Calculated properties

When lithium fluoride (-0.8% uniaxial strain along [001]) is calculated with PBEsol, the volume is 8.0 Å³/atom. When unstrained LiF (Fm-3m) is measured, the volume is 8.17 Å³/atom (diffraction). We ran r2SCAN on orthorhombic Ni2Rb3KO4 (space group Amm2) (+2.4% biaxial strain in the (001) plane, other dimensions held) and found that its largest spin moment on one atom is 1.282 μB. We ran r2SCAN on InGa2N2Sb (space group Imm2) and found that its density of states within about 0.2 eV of the Fermi level is 0.161 states/eV per atom. When layered perovskite strontium pyroniobate (space group Cmc21) (-1.5% biaxial strain in the (100) plane, other dimensions held) is calculated with PBEsol, the theoretical smallest direct gap is 2.803 eV. When unstrained Sr2Nb2O7 ((110) layered perovskite, Cmc21) is measured, the band gap is 4.1 eV. When cubic bismuth monotelluride (space group Fm-3m) (+1.5% biaxial strain in the (110) plane) is calculated with GFN1-xTB (tight binding), the lowest optical phonon at the zone centre (negative if imaginary) is 151.9 cm⁻¹. We ran PBEsol on cubic OsTl2Br6 (space group Fm-3m) (on the lattice of K2OsBr6) and found that its lowest optical phonon at the zone centre (negative if imaginary) is -28.65 cm⁻¹. When hexagonal GaBaBO3F2 (space group P-62c) (on the lattice of BaAlBO3F2) is calculated with PBEsol, the shear modulus (Hill average) is 44.22 GPa, the Young's modulus (Hill average) is 113.3 GPa, the elastic constant C11 is 173.5 GPa, the elastic constant C12 is 83.98 GPa and the elastic constant C13 is 47.59 GPa. We ran rev-vdW-DF2 on orthorhombic Pb2SSe (space group Amm2) and found that its formation energy is -0.57 eV/atom. We ran r2SCAN on rock-salt lithium chloride (space group Fm-3m) and found that its theoretical band gap is 7.29 eV. Experimentally, it has a band gap of 9.5 eV (NaCl structure, approximate value). We ran PET-OMat-S (machine-learned potential) on monoclinic NiPt3Si4 (space group Pm) (+3% biaxial strain in the (001) plane, other dimensions held) and found that its energy relative to the unstrained cell is 28.24 meV/atom and its mean in-plane stress, positive in tension is 9.542 GPa. When orthorhombic ZrHf2O6 (space group Immm) is calculated with PBE (remark: doubtful: it includes the strain energy of another functional's geometry), the formation energy is -3.44 eV/atom. When monoclinic MoWS4 (space group C2/m) (at 6 GPa) is calculated with r2SCAN+rVV10 (remark: doubtful), the electron effective mass is 0.47 m_e. We ran r2SCAN on ThCo2Ge2 (space group P4/nmm) and found that its volume is 16.4 Å³/atom. When FeB-type TiSi (space group Pnma) (+3% biaxial strain in the (010) plane) is calculated with MACE-MPA-0 (machine-learned potential), the volume is 15.3 Å³/atom. When rock-salt zinc oxide (space group Fm-3m) is calculated with PET-MAD-S 1.6 (machine-learned potential), the volume is 9.7 Å³/atom. In the lab, ZnO (P63mc) shows a volume of 11.80 Å³/atom (diffraction). We ran r2SCAN on monoclinic ScLuSi2O7 (space group C2) and found that its formation energy is -3.50 eV/atom.